Computed values

* cubic SrTiO3 in Pm-3m, at 16 GPa: GGA-PBE lattice parameter along the a axis 3.838 Å, D_calc 5.388 g cm⁻³, mean distance to the closest neighbouring atom 2.078 Å, smallest first-neighbour distance of oxygen 1.919 Å, longest O bond length in the first coordination shell 1.919 Å, volumetric strain -7.634 % [lab value: SrTiO3 (Pm-3m) at ambient pressure: density 5.1 g/cm³; SrTiO3 (perovskite, Pm-3m) at ambient pressure: a = 3.905 Å (298 K)]
* B20 RuGe in P2₁3, ε_biax = +0.75% in the (001) plane: MACE-MPA-0+D3(BJ) (machine-learned potential) cell volume per atom 14.3 Å3/atom
* VTaO₄ in P4̄m2: GGA-PBE ΔE_f -2.45 eV atom⁻¹
* cubic Laves phase lanthanum dialuminide in Fd3̄m: GGA-PBEsol Poisson's ratio (Voigt–Reuss–Hill average) 0.224, v_L (polycrystal) 5.283 km/s, aggregate shear-wave velocity V_S 3.153 km/s, Θ_D (elastic) 371.8 K [lab value: Debye temperature 352 K (calorimetric, low-temperature heat capacity)]
* SiGe in P21/m, +1% biaxial strain in the (001) plane: GGA-PBE electron effective mass m* 0.15 mₑ
* KInOSe in Pmm2, -2.4% uniaxial strain along [100]: GGA-PBEsol cell volume per atom 25.2 Å3/atom
* SnSi₃O₈ in C2/m: LDA orientationally averaged effective hole mass (harmonic average) 1.299 mₑ
* SnSi₅C₆ in P3m1, P = 4.5 GPa: GGA-PBE electron effective mass m* 0.41 mₑ
* RuCoSi₂ in P2₁: SevenNet-l3i5 (machine-learned potential) B_0 193 GPa
* 21R-silicon carbide, ε_biax = +1.6% in the (0001) plane: PW91 theoretical band gap 1.80 eV [lab value: unstrained SiC (21R, R3m): band gap 2.86 eV (4.2 K, indirect, exciton gap (exciton binding energy not added))]
* CaZn₃O₄ in I4̄2m: PBE+D4 orientationally averaged effective hole mass (harmonic average) 1.041 mₑ
* InGaZnO4 in R3m, +1.6% biaxial strain in the (0001) plane, other dimensions held: GGA-PBE mean distance to the closest neighbouring atom 2.028 Å, smallest first-neighbour distance of zinc 2.019 Å, longest Zn bond length in the first coordination shell 2.046 Å
* Ga₇CCl₁₂ in R3̄, P = 8 GPa: GGA-PBE density of states within about 0.4 eV of the Fermi energy 0.170 states/eV per atom
* BiVSe₄ in P2₁/m, P21 starting geometry: LDA ΔE_f -0.26 eV atom⁻¹
* rock-salt CoO in Fm-3m, on the lattice of FeO: r²SCAN mean distance to the closest neighbouring atom 2.138 Å, Co-site bond length averaged over the 6 nearest neighbours 2.138 Å
* TiPt₂NiSi₄ in Pm, ε_biax = +0.8% in the (010) plane: GGA-PBE cell volume per atom 14.9 Å3/atom